Calculated properties

- BiO₂ (C2/c): DFT-r2SCAN ρ 9.35 g cm⁻³, ΔE vs. competing phases 48 meV per atom, cohesive energy of the solid 3.71 eV/atom
- Zr₆Pd₁₆Zn₇ (Fm3̄m), (210) surface plane: DFT-r2SCAN specific surface energy 1.60 J/m2
- CrOF (Pmmn): r2SCAN+U+rVV10 E_f -2.64 eV/atom
- YMoS₃ (R3̄), neutral missing Mo atom (v_{Mo}), under molybdenum-rich conditions: DFT-r2SCAN E_form 1.40 eV
- Mg₃Zn₁₁O₁₄ (R3): r2SCAN+rVV10 compression modulus 191 GPa
- Cs₆As₂Se₇ (P1̄): HSE06+D3 calculated band gap with SOC 1.75 eV, ΔE vs. competing phases 13 meV per atom
- NaPb₁₄GdTe₂₄ (P1): r2SCAN+rVV10 E_f -0.41 eV/atom
- Cu₁₂SnSi₅O₁₈ (P1): B3LYP E_f -1.59 eV/atom
- Ta₂N (P3̄m1), treated as non-magnetic: DFT-r2SCAN E_f -0.91 eV/atom; vs experiment: Ta2N (phase not stated): formation enthalpy = -65 kcal/mol (298 K)
- CuMg(OH)₄ (P2₁/c): r2SCAN+U+rVV10 net magnetization 0.00 μB per atom
- ordered Mg₀.₅Zn₄.₅InTe₆ (R3m): DFT-r2SCAN modulus of rigidity (G) 21 GPa, Young modulus 53 GPa
- MnSe₂O₇ (C2/c): r2SCAN+U+rVV10 ρ 3.59 g cm⁻³, ΔE vs. competing phases 113 meV per atom
- BaOs2Si2 (I4/mmm): DFT-r2SCAN compression modulus 74 GPa
- Tl6HgMoP8O16F16 (C2/m): DFT-HSE06 calculated bandgap energy 2.78 eV
- YGaN2 (Pna21): HSEsol V/N 14.0 Å3/atom
- C49 TiSi2 (Cmcm), (131) surface: DFT-PBEsol work function Φ 4.48 eV; vs experiment: TiSi2 (Fddd): work function = 3.95 eV
- CaAl₃ (Pm3̄m): DFT-r2SCAN ρ 2.56 g cm⁻³, ΔE vs. competing phases 127 meV per atom, cohesive energy of the solid 3.36 eV/atom, DOS at the Fermi level 0.27 per eV per atom
- LuBO₃ (Pnma): DFT-r2SCAN E_f -3.30 eV/atom
- MnPdAu (P1), (12̄0) surface plane: DFT-r2SCAN specific surface energy 1.29 J/m2
- Pb₃Zr₂TiO₁₂ (Pc): r2SCAN+rVV10 net magnetization 0.00 μB per atom
- Na₂S·5H₂O (Cmcm), (111) surface plane: DFT-r2SCAN (remark: may be polar) specific surface energy 0.41 J/m2
- Li₆Zn₃N₄ (P3̄m1): DFT-r2SCAN net magnetization 0.00 μB per atom
- delafossite LaCuO2 (R-3m): DFT-HSE06 calculated lowest direct bandgap 3.97 eV, calculated band gap with SOC 3.89 eV, ρ 5.39 g cm⁻³, ΔE vs. competing phases -38 meV per atom
- rock-salt CaO: DFT-HSE06 net magnetization 0.00 μB per atom
- Bi₂Ti₄O₁₁ (C2/c), (100) surface plane: band alignment in G0W0 (on r2SCAN's bands) G0W0 ionization potential 7.15 eV, electron affinity χ of the lowest-energy surface from G_0W_0 3.33 eV
- Tl₂OsO₅ (P6₃/m): DFT-PBEsol V/N 16.7 Å3/atom
- Si₂OSe₃ (P4̄n2): DFT-r2SCAN calculated bandgap energy 2.55 eV
- Bi4In2S9 (P-3c1): DFT-HSE06 calculated bandgap energy 1.26 eV
- NaAlTe₂ (R3): r2SCAN+rVV10 compression modulus 13 GPa
- Ti4In2N (I41/amd), interstitial H: DFT-r2SCAN binding energy of a single interstitial H atom -0.11 eV, volume occupied by a single inserted H atom 2.2 Å³, change in total magnetization of the cell upon insertion of one H atom 0.21 μ_B
- CaAl₂ThO₆ (P2₁/m): DFT-r2SCAN modulus of rigidity (G) 121 GPa, Young modulus 301 GPa
- rock-salt HfN, compare: structure: RPBE volume V from the Hammer–Hansen–Nørskov functional (RPBE) 11.96 Å3/atom, RPBE formation energy -1.464 eV/atom; vs experiment: volume = 11.53 Å³/atom (diffraction), formation enthalpy = -369.3 kJ/mol (298 K)